With SevenNet-0 (machine-learned potential), we obtain for CsTaTe3 (space group P6_3/mmc, no. 194) a ΔEf of -0.65 eV atom⁻¹. With GGA-PBE, we obtain for a sheet of GeS (-0.5% biaxial strain in its plane) an E(ε) − E(0) of 0.524 meV/atom and an average in-plane stress σ2D (+ tensile, − compressive) of -0.253 N/m. With HSE06@PBE, we obtain for ordered ZnS0.25Se0.5Te0.25 (space group P3m1, no. 156) (+1.6% biaxial strain in the (0001) plane) a calculated Eg of 1.24 eV. With PET-OMAD-S (machine-learned potential), we obtain for Ni2Ga3 (space group P-3m1, no. 164) a cell volume per atom of 13.5 Å3/atom. In the lab, it shows a volume of 13.89 Å³/atom (diffraction).